With PBEsol, we obtain for GaSb<sub>2</sub>Se in #12 (remark: doubtful: the gap is so narrow that the bands may be crossed or inverted) a calculated minimum direct band gap of 0.352 eV.

With HSE06, we obtain for Zn<sub>7</sub>CaO<sub>8</sub> in #156 a calculated minimum direct band gap of 2.772 eV.

Calculations on Pb<sub>4</sub>GeS<sub>5</sub> in #79 with r2SCAN+rVV10 yield a calculated minimum direct band gap of 0.721 eV.

Calculations on m-NbLaO<sub>4</sub> with HSE06 yield a calculated minimum direct band gap of 5.529 eV. In experiments on it, the band gap is 4.35 eV (monoclinic fergusonite, powder, UV-vis diffuse reflectance).

With DD-PBE0, we obtain for YLaO<sub>3</sub> in #148 (+1.5% biaxial strain in the (11-20) plane) a calculated minimum direct band gap of 6.665 eV.

With DD-r2SCANH, we obtain for Br<sub>3</sub>F in #36 a calculated minimum direct band gap of 4.130 eV.

With DD-r2SCANH, we obtain for CoCsC<sub>4</sub>O<sub>4</sub> in #82 (-1.5% biaxial strain in the (001) plane, other dimensions held) a calculated minimum direct band gap of 6.853 eV.

With HSE06, we obtain for Al<sub>2</sub>SrBa<sub>2</sub>As<sub>4</sub> in #12 a calculated minimum direct band gap of 0.745 eV.

With TASK, we obtain for Sn<sub>2</sub>ZnO<sub>3</sub> in #99 a calculated minimum direct band gap of 2.600 eV.

Calculations on LiYO<sub>2</sub> in #194 with TPSS yield a calculated minimum direct band gap of 3.656 eV.

With LDA, we obtain for AlGa<sub>4</sub>As<sub>5</sub> in #82 (+1.5% biaxial strain in the (001) plane, other dimensions held) a calculated minimum direct band gap of 0.527 eV. When Al0.2Ga0.8As (alloy, F-43m) is measured, the band gap is 1.7 eV (film, host layers of quantum well solar cell).

With HSE06, we obtain for Pb<sub>2</sub>NaLiCl<sub>6</sub> in #146 a calculated minimum direct band gap of 5.043 eV and a median ħω of optical transitions of 7.643 eV.

Calculations on SnCdO<sub>3</sub> in #167 (+2% biaxial strain in the (0001) plane, other dimensions held) with r2SCAN yield a calculated minimum direct band gap of 1.141 eV. Measurements on unstrained SnCdO3 (Pnma) find a band gap of 3.0 eV (powder).

With PBEsol, we obtain for CaNaP in #216 a calculated minimum direct band gap of 1.943 eV.

Calculations on Li<sub>3</sub>PSe<sub>4</sub> in #31 (-2.4% biaxial strain in the (010) plane) with rMS-RPBEl yield a calculated minimum direct band gap of 2.434 eV.

With r2SCAN, we obtain for Rb<sub>2</sub>Si<sub>2</sub>Se<sub>5</sub> in #15 (-2.4% biaxial strain in the (001) plane) a calculated minimum direct band gap of 2.982 eV.